Simulation summary

Task: estimate the HSE06 result for AgAlSe₂ (Ama2, No. 40).
Answer: calculated band-gap energy 0.57 eV
Experimentally, AgAlSe2 (I-42d) has a band gap of 2.55 eV.

Task: estimate the SevenNet-0 (machine-learned potential) result for RbCaCO3F (P-6m2).
Answer: min. optical phonon freq. at Γ (imag. as negative) -71.30 1/cm

Q: What does rSCAN give for Au₃In₂ (Fddd, No. 70)?
A: The DOS near EF (about ±0.2 eV) is 0.289 states/eV per atom.

Task: estimate the HSE06 result for AlScPt₂Ga₂ (P3̄m1, No. 164).
Answer: DOS near EF (about ±0.2 eV) 0.309 states/eV per atom

Q: What does r2SCAN give for Co₅Pd₄Ni (P3m1, No. 156) (uniaxial ε_[11̄00] = +2%, ε⊥ = 0)?
A: The net spin moment is 1.17 μ_B/atom.

Task: estimate the r2SCAN+rVV10 result for C₂₆H₂₆S₂ (P1̄, No. 2) (under 4 GPa) (remark: doubtful).
Answer: directional harmonic mean hole mass ⟨1/mh*⟩⁻¹ 1.118 m_e

Q: What does PET-OMAD-S+D3(BJ) (machine-learned potential) give for Cd6HgS7 (R3m)?
A: The min. optical phonon freq. at Γ (imag. as negative) is 18.21 1/cm.

Task: estimate the MACE-MPA-0 (machine-learned potential) result for Sc₂ZnCoGa₄ (Amm2, No. 38).
Answer: E_f -0.51 eV/atom

Q: What does HSE06 give for Pt₅Ni (P4/mmm, No. 123) (ferromagnetic)?
A: The calculated band-gap energy is 0.00 eV.

Q: What does PET-OMat-S+D3(BJ) (machine-learned potential) give for LaGdH2I4 (C2/m)?
A: The volume per atom is 27.5 Å^3/atom.

Task: estimate the HSE06 result for orthorhombic SrZrO₃ (Pnma, No. 62) (uniaxial strain ε = +1.2% along [100]).
Answer: length of lattice vector a 5.896 Å, b-axis lattice constant 8.173 Å, cell parameter along the c axis 5.755 Å, density 5.433 g/cm3, average nearest-neighbor distance 2.179 Å and shortest O–X distance (X in the first shell) 2.090 Å
Measurements on SrZrO3 (perovskite, Pnma) find a = 4.101 Å (on the paper's own axes). Measurements on unstrained SrZrO3 (perovskite, Pnma) find a density of 5.458 g/cm³ (from unit-cell volume).

Q: What does OFR2 give for VRuPdSi3 (Pmm2)?
A: The DOS near EF (about ±0.2 eV) is 0.472 states/eV per atom.